Calculated properties

Compound  Space group  System  Theory  Remark  Result  measured
Ti3Cu4  I4/mmm  -  DFT-r2SCAN  -  DOS near EF (about ±0.2 eV) 0.381 states/eV per atom; spin polarization around the Fermi energy -8.59 %; largest atomic spin magnetic moment 0.398 μB  ordered moment 0.17 μB (single crystal, for Ti, 5 K, single-crystal neutron diffraction)
AgCuBi  I4/mmm  on the lattice of AgCuSn  PBEsol+D3(BJ)  -  DOS near EF (about ±0.2 eV) 0.363 states/eV per atom  -
HfZr4N5  I4/mmm  -  DFT-PBEsol  -  DOS near EF (about ±0.2 eV) 0.322 states/eV per atom  -
Ti2MnRh2AuGa2  P-4m2  -  HSE12+SOC  -  DOS near EF (about ±0.2 eV) 0.242 states/eV per atom  -
LiY2Cu2  P4/mbm  at 8 gigapascals  DFT-PBEsol  doubtful  DOS near EF (about ±0.2 eV) 0.721 states/eV per atom  -
LaPt2Ga2  P4/nmm  -  DFT-PBEsol  -  DOS near EF (about ±0.2 eV) 0.729 states/eV per atom  -
NaKSe  Cmme  keeping the NaAgSe lattice  WC  -  DOS near EF (about ±0.2 eV) 0.168 states/eV per atom  -
Ni7Pb  P-6m2  -  PBEsol+SOC  -  DOS near EF (about ±0.2 eV) 1.603 states/eV per atom; largest atomic spin magnetic moment 0.575 μB; maximum absolute local orbital moment 0.073 μB  -